tetragonal EuAgTeF (#129)
functional: HSE06
volume: 22.8 Å3/atom

orthorhombic MgSe₂ (#58)
functional: PET-OMAD-S (machine-learned potential)
volume: 22.7 Å3/atom

Ca2Pd3Si (R-3m)
functional: LDA
volume: 17.2 Å3/atom

In2Al3As5 (I-4m2)
functional: LDA
volume: 24.3 Å3/atom

A15 niobium-germanium, -1.5% uniaxial strain along [110]
functional: r²SCAN
volume: 17.0 Å3/atom
measured: unstrained Nb3Ge (Pm-3n): volume 17.25 Å³/atom (diffraction)

rhombohedral AcGaF₆ (#166), at 12 GPa
functional: HSE06
volume: 11.8 Å3/atom

rhombohedral Cu₃VS₃Se (#160)
functional: vdW-DF3-opt1
volume: 19.2 Å3/atom

rhombohedral Ti₂VC₂ (#166)
functional: HSE06
volume: 11.2 Å3/atom

triclinic MgZnSn₂P₃Sb (#1)
functional: SevenNet-0 (machine-learned potential)
volume: 26.4 Å3/atom

Ni3CuN (Pm-3m)
functional: PBEsol
volume: 10.0 Å3/atom

Ba3SrC8 (C2)
functional: PBEsol
volume: 21.6 Å3/atom

tetragonal Cs₂Na₂Mg₄SbAs₃ (#107), -3.6% biaxial strain in the (001) plane
functional: WC
volume: 28.7 Å3/atom